Computed values

| formula | space group | system | theory | remark | result | experiment |
|---|---|---|---|---|---|---|
| Ge2InSbTe5 | P3m1 | - | DFT (r2SCAN) | - | mean density of states in a window of roughly ±0.2 eV centred on EF 0.283 states/eV per atom | - |
| BiSbSeTe2 | - | 2D sheet, -3% biaxial strain in its plane | r²SCAN+D3(BJ) | - | direction-averaged hole mass mh (harmonic mean) 0.266 mₑ; E(ε) − E(0) 16.52 meV per atom; mean normal membrane stress (tension positive) -2.939 N/m | - |
| Ga5AlN6 | Cm | - | LAK | - | direction-averaged hole mass mh (harmonic mean) 0.511 mₑ | - |
| rock-salt InSb | Fm-3m | +1.5% biaxial strain in the (001) plane | DFT (r2SCAN) | without LO-TO splitting | maximum zone-center phonon frequency (no LO-TO splitting) 114 cm^-1 | unstrained InSb (zinc blende, F-43m): highest zone-centre phonon = 180 cm⁻¹ (Raman spectroscopy) |
| benitoite (TiBaSi3O9) | - | +1% biaxial strain in the (10-10) plane, other dimensions held | r²SCANh | - | calculated band-gap energy 4.6 eV | - |
| TiGeSi | Fdd2, #43 | - | optB88-vdW | - | mean density of states in a window of roughly ±0.2 eV centred on EF 0.370 states/eV per atom | - |
| RbLiTa2O6 | P4/mmm | - | DFT-PBEsol | - | volumetric mass density 7.247 g/cm3; mean nearest-neighbour distance 2.152 Å; a 5.631 Å; c-axis lattice parameter 3.976 Å; average distance from the Rb site to its 12 nearest neighbors 2.832 Å | - |
| Ni8PdFe2Mn | P4mm, #99 | - | PET-OMat-S (machine-learned potential) | - | C44 127.5 GPa; Poisson's ratio (Hill) 0.242; longitudinal wave speed cL in a polycrystal 5.418 km s⁻¹; shear sound speed (polycrystalline) 3.161 km s⁻¹; elastic-constant Debye temperature TD 462.4 K | - |